BEEF-vdW run on ZrRu2Zn intermetallic (P4/mmm, #123) finished: volume = 15.7 Å³/atom
HLE17 run on Hf2NbN3 (Immm) finished: DOS near E_F (about ±0.2 eV) = 0.334 states/eV per atom
AM05 run on tetragonal SiS2, +0.75% uniaxial strain parallel to [110] finished: volume = 22.3 Å³/atom [measured: unstrained SiS2 (I-42d): volume = 21.34 Å³/atom (diffraction)]
HISS run on ordered In0.5Ga0.5BP2 (Amm2, #38) finished: Voigt–Reuss–Hill shear modulus = 81.64 GPa, VRH-averaged elastic modulus E = 199.3 GPa, polycrystalline Poisson's ratio ν (Hill average) = 0.221, H_V (empirical estimate) = 12.33 GPa, longitudinal wave velocity of the polycrystalline aggregate = 7.409 km s⁻¹, transverse acoustic velocity v_T in polycrystalline form = 4.435 km s⁻¹
PBEsol run on Zr2VMn (R-3m), on the lattice of Zr2VW finished: average nearest-neighbor distance ⟨d_NN⟩ = 2.859 Å, Mn-site bond length averaged over the 8 nearest neighbours = 2.867 Å
r²SCAN run on ilmenite-type LiNbO3 (R-3), +1% biaxial strain in the (11-20) plane (remark: without LO-TO splitting) finished: ω_max(Γ) = 788 cm⁻¹ [measured: unstrained LiNbO3 (R-3): highest zone-centre phonon = 738 cm⁻¹ (powder, Raman scattering)]
r²SCAN run on WCu3 intermetallic (P63/mmc, #194), same cell size and shape as WIr3 finished: phonon-limited basal-plane resistivity at 300 K = 90.54 μΩ cm, phonon-limited resistivity along the c axis at 300 K = 67.61 μΩ cm, λ = 0.490, electronic MFP λ_e (T = 300 K) = 2.596 nm
rVV10 run on vanadium molybdenum niobium sulfide (VMoNbS6) (Cm, #8), (001) biaxial strain, ε = +1% (remark: without LO-TO splitting) finished: ω_max(Γ) = 388 cm⁻¹
rigid-ion Morse (force field) run on magnesium nickel oxide (MgNiO2) (Pmmm, #47) finished: compression modulus = 180 GPa
PBEsol run on TiAuAgLi2S4 (I222, #23) finished: transverse acoustic velocity v_T in polycrystalline form = 1.927 km s⁻¹, Debye characteristic temperature from elastic data = 235.8 K
TPSSh run on ordered Mg0.5Zn0.5O (I-42d, #122) finished: calculated energy gap = 2.97 eV [measured: Mg0.5Zn0.5O (alloy): band gap = 4.5 eV (film, metastable solid solution)]
TM run on AlBN2 (P3m1, #156), at p = 6 GPa finished: volume = 8.0 Å³/atom